In the lab, unstrained BaCl2 (Fm-3m) shows a volume of 32.95 Å³/atom (diffraction).
Q: What does DFT-PBE give for cubic barium chloride (+0.75% uniaxial deformation along [001])?
A: The average volume per atom is 33.5 Å^3/atom.

Task: estimate the PET-MAD-S 1.6 (machine-learned potential) result for a two-dimensional structure of ordered Hf₀.₅Ti₀.₅SeTe (strained +1% along both in-plane axes).
Answer: strain energy per atom 1.790 meV atom⁻¹ and mean normal membrane stress (tension positive) 0.678 N/m

Task: estimate the DFT-PBE result for Y₂GaSn₂As (Amm2) (-2.4% uniaxial deformation along [100]).
Answer: DOS within ~0.2 eV of EF 0.372 states/eV per atom and uniaxial stress (tension positive) -2.858 GPa

Task: estimate the GLLB-SC result for cubic barium stannate (Pm3̄m) (remark: doubtful).
Answer: reciprocal of the direction-averaged inverse hole effective mass 1.305 mₑ

Q: What does rSCAN give for ordered Sr₀.₅Ca₀.₅Ni₂As₂ (C2/m) (remark: doubtful: it includes the strain energy of another functional's geometry)?
A: The formation energy per atom is -0.73 eV per atom.

Q: What does r2SCAN+D3(BJ) give for VSnS₂Se₂ (P3m1) ((0001)-plane biaxial strain: -1.6%)?
A: The lattice strain perpendicular to the (0001) planes is 1.120 %.

Task: estimate the DFT-PBEsol result for LaThW2B8 (Amm2) (-0.75% biaxial strain in the (001) plane).
Answer: average volume per atom 11.1 Å^3/atom

Q: What does DFT-PBEsol give for ordered Cd₀.₅Zn₀.₅S₀.₇₅Se₀.₂₅ (P3m1) (+1% uniaxial deformation along [0001])?
A: The lattice parameter a is 3.980 Å, the lattice parameter c is 13.30 Å, the density ρ is 4.829 g/cm³, the ⟨dNN⟩ is 2.421 Å, the minimum first-shell distance around Se is 2.445 Å and the d_max from Se to its first coordination shell is 2.453 Å.

Task: estimate the PET-OMAD-S (machine-learned potential) result for NbVN₂ (P3m1) ((0001)-plane biaxial strain: -0.5%).
Answer: average volume per atom 9.5 Å^3/atom

Q: What does DFT (LDA) give for KNO3 (Pmmn) (started as P21/c)?
A: The E − E(Pnma) is -1.79 meV atom⁻¹.

Task: estimate the DFT (LDA) result for ordered Mg₀.₅Zn₀.₅Se₀.₂₅Te₀.₇₅ (Fmm2) (-1.5% uniaxial deformation along [100]).
Answer: calculated Eg^dir 1.386 eV

Q: What does HSE06@PBE give for ordered WSe₀.₂₅S₁.₇₅ (R3m) ((0001)-plane biaxial strain: +0.5%)?
A: The calculated Eg^dir is 2.103 eV.

As measured, unstrained BaTiO3 (Pm-3m) has a band gap of 3.41 eV (thermal gap from high-temperature equilibrium conductivity (above 600 C), conductivity minimum vs PO2).
Q: What does GW (G0W0@PBE) give for cubic barium titanate ((110)-plane biaxial strain: -4.5%)?
A: The calculated band gap is 2.83 eV.

Q: What does DFT (LDA) give for ordered AlP₀.₅As₀.₅ (R3m)?
A: The bulk modulus B is 81 GPa.

Q: What does RPBE give for TiGe (F4̄3m)?
A: The calculated Eg^dir is 0.337 eV.

Task: estimate the GFN1-xTB (tight binding) result for InGa₂P₃ (R3).
Answer: average volume per atom 23.4 Å^3/atom

Task: estimate the MS2 result for a sheet of P (+1.6% biaxial strain in its plane).
Answer: conduction band minimum below the vacuum level 3.80 eV

Task: estimate the DFT-r2SCAN result for Ge5SiN8 (I-4) (+2.25% shear strain between [100] and [001]).
Answer: static relative permittivity 10.6

Q: What does DFT-PBE give for Ca₂AgAuP₂ (P6̄m2)?
A: The calculated band gap is 0.00 eV.

Task: estimate the GW (G0W0@PBEsol) result for AlB₂N₃ (P6₃mc).
Answer: calculated Eg^dir 6.699 eV

Task: estimate the DFT-r2SCAN result for a sheet of TaMoSe2S2.
Answer: DOS within ~0.2 eV of EF 0.437 states/eV per atom

Measurements on C (diamond, Fd-3m) find a smallest direct gap of 7.3 eV (Γ25'v to Γ15c).
Q: What does DFT (LDA) give for lonsdaleite (C) (P63/mmc)?
A: The calculated Eg^dir is 4.961 eV.

Task: estimate the DFT-PBEsol result for bismuth antimonide (BiSb) (R3m) (+1.5% uniaxial deformation along [0001]).
Answer: average volume per atom 34.0 Å^3/atom

Q: What does r2SCAN+rVV10 give for ordered Sn₀.₅Si₀.₅O₂ (I4₁md)?
A: The calculated Eg^dir is 3.237 eV.